Simulation summary

We ran HSE on InBPAs (Pmm2) (remark: doubtful) and found that its computed lowest direct bandgap is 0.601 eV.

When GaAl$_{2}$P$_{2}$Sb (#119) (-1.2% [001] uniaxial strain) is calculated with DD-RSH-CAM, the computed lowest direct bandgap is 1.728 eV.

We ran DD-RSH-CAM on anti-K2NiF4-type Ca$_{4}$As$_{2}$O (at the lattice parameters of Ca$_{4}$P$_{2}$O) and found that its computed lowest direct bandgap is 2.364 eV.

Measurements on BN (hexagonal (layered), P63/mmc) find a smallest direct gap of 6.42 eV (film, 300 K, photocurrent excitation spectroscopy). We ran DFT-LDA on h-boron nitride (#194) (+1.5% [0001]/[1-100] shear strain) and found that its computed lowest direct bandgap is 4.428 eV.